| compound | symmetry | system | functional | remark | result | measured |
|---|---|---|---|---|---|---|
| ordered Ge0.5Si2.5N4 | Pm | -1.5% strain applied along the [010] axis | DFT (PBE) | - | a 7.740 Å; unit cell dimension b 2.911 Å; lattice parameter c 7.763 Å; mass density 3.558 g/cm³; avg. NN distance rNN 1.745 Å; d_min(N–first shell) 1.723 Å | - |
| CdBeSeTe | P3m1 | - | MACE-MPA-0 (machine-learned potential) | without LO-TO splitting | highest phonon wavenumber at q = 0 (without LO–TO splitting) 480 cm⁻¹ | - |
| TbCdAs | P-6m2 | - | MACE-MPA-0 (machine-learned potential) | - | cell volume per atom 23.2 Å^3/atom | - |
| Sr2VSbO6 | P4/mmm | - | DFT (PBE) | - | cell volume per atom 12.9 Å^3/atom | - |
| Pb2HfTiO6 | R3m | - | DFT (PBE) | doubtful: it includes the strain energy of another functional's geometry | ΔHf -2.47 eV per atom | - |
| Na2Si2O5 | Ccc2 | -0.5% equibiaxial strain in (001) | DFT (r2SCAN) | - | longest O–neighbour distance in the first coordination sphere 1.647 Å; relative change in the (001) interplanar spacing 0.332 % | - |
| Sn3GeSi2N8 | Pm | +2% equibiaxial strain in (001) | DFT (PBEsol) | - | a 8.293 Å; unit cell dimension b 3.234 Å; lattice parameter c 8.191 Å; mass density 5.151 g/cm³; avg. NN distance rNN 1.849 Å; d_min(Sn–first shell) 1.980 Å | - |
| Sr2HfSnO6 | P4/m | - | DFT (PBEsol) | - | a 5.695 Å; lattice parameter c 4.140 Å; mass density 7.031 g/cm³; avg. NN distance rNN 2.167 Å; d_min(Sr–first shell) 2.616 Å; longest Sr–neighbour distance in the first coordination sphere 2.847 Å | - |
| body-centered cubic Ag | - | - | SCAN | - | density of states within about 0.2 eV of the Fermi energy 0.270 states/eV per atom; mean Fermi velocity ⟨vF⟩ 14.36 10⁵ m/s; c11 127.7 GPa; c12 142.0 GPa; c44 78.40 GPa | - |
| Zn2HfPbO6 | R3 | - | DFT (PBE) | - | theoretical minimum direct band gap 1.676 eV | - |
| Sn3As4 | P6_3/m | - | PET-MAD-S 1.6 (machine-learned potential) | - | ΔHf 0.16 eV per atom | - |
| TiMo3Co8 | P-4m2 | +1% biaxial strain in the (001) plane | DFT (PBEsol) | - | cell volume per atom 11.8 Å^3/atom | - |
| BaPbZr2O6 | Pmm2 | -3.6% strain applied along the [100] axis | PET-OMat-S (machine-learned potential) | - | cell volume per atom 15.0 Å^3/atom | - |
| Pb8S3Se5 | Pmm2 | - | DFT (PBEsol) | - | energy relative to the Pm ordering -1.183 meV per atom | - |
| Cs4BiTaCl12 | R-3m | - | r2SCAN+D3(BJ)-ATM | - | hole eff. mass (directional harmonic avg.) 2.671 mₑ | - |
| SnZnO2 | Cm | - | SevenNet-0+D3(BJ) (machine-learned potential) | - | ΔHf -1.30 eV per atom | - |
| CuFeOTe | P4/nmm | +1.2% equibiaxial strain in (001) | rev-vdW-DF2 | - | a 3.925 Å; lattice parameter c 9.487 Å; mass density 5.974 g/cm³; avg. NN distance rNN 2.298 Å; d_min(Cu–first shell) 2.622 Å; longest Cu–neighbour distance in the first coordination sphere 2.776 Å | - |
| CdZnSSe | Pmm2 | - | MACE-MPA-0 (machine-learned potential) | without LO-TO splitting | highest phonon wavenumber at q = 0 (without LO–TO splitting) 251 cm⁻¹ | - |
| LuEu4Hg24 | I-43m | - | PBE+U | - | maximum atom-resolved spin moment 6.760 Bohr magnetons | - |
| Mg2AsF | R3m | - | DFT (PBE) | - | cell volume per atom 19.1 Å^3/atom | - |
| ScInN2 | Pna21 | - | DFT (LDA) | - | cell volume per atom 14.4 Å^3/atom | - |
| TiMoRu2 | P4/mmm | - | DFT (r2SCAN) | - | density of states within about 0.2 eV of the Fermi energy 0.683 states/eV per atom; mean Fermi velocity ⟨vF⟩ 4.721 10⁵ m/s | - |
| L12 ScAl3 | Pm-3m | - | DFT (LDA) | - | density of states within about 0.2 eV of the Fermi energy 0.316 states/eV per atom; mean Fermi velocity ⟨vF⟩ 7.331 10⁵ m/s | - |
| Mo2S3Se | P3m1 | +3% uniaxial strain along [1-100] | GFN1-xTB (tight binding) | doubtful: it relaxed to a cell whose proportions differ from the given one's by over 8% | lowest q = 0 optical phonon frequency ν_opt (minus sign if imaginary) 18.70 cm⁻¹ | - |
| CsPbBr2I | P4/mmm | -0.8% biaxial strain in the (100) plane | DFT (PBEsol) | - | theoretical electronic band gap 1.21 eV | - |
| 3C-AlN | - | +0.8% equibiaxial strain in (001) | GW (G0W0 from PBE) | - | theoretical minimum direct band gap 5.459 eV | AlN (F-43m): smallest direct gap = 5.93 eV (film, spectroscopic ellipsometry) |
| ordered Sc0.6In0.4N | I4/mmm | - | SevenNet-0 (machine-learned potential) | - | ΔHf -1.07 eV per atom | - |
| TiN | - | - | MACE-MPA-0 (machine-learned potential) | - | Hill shear modulus 163.9 GPa; isotropic Young's modulus in the Voigt–Reuss–Hill (VRH) scheme 401.4 GPa; c11 542.7 GPa; c12 92.24 GPa; c44 132.3 GPa | shear modulus = 173 GPa (Brillouin scattering), Young's modulus = 450 GPa (298 K), C11 = 625 GPa (cubic), C12 = 165 GPa (cubic), C44 = 163 GPa (cubic) |
| AuAg2Sn3 | Fmm2 | - | MS2 | - | density of states within about 0.2 eV of the Fermi energy 0.337 states/eV per atom | - |
| MgSnGe2N4 | Cm | - | DFT (r2SCAN) | - | cell volume per atom 13.4 Å^3/atom | - |
| Ni4MgGe | P-6m2 | at a pressure of 5 GPa | DFT (PBEsol) | - | volumetric change -2.789 % | - |
| ZrHf2SSe5 | P3m1 | -0.5% uniaxial strain along [0001] | r2SCAN+rVV10 | - | cell volume per atom 24.8 Å^3/atom | - |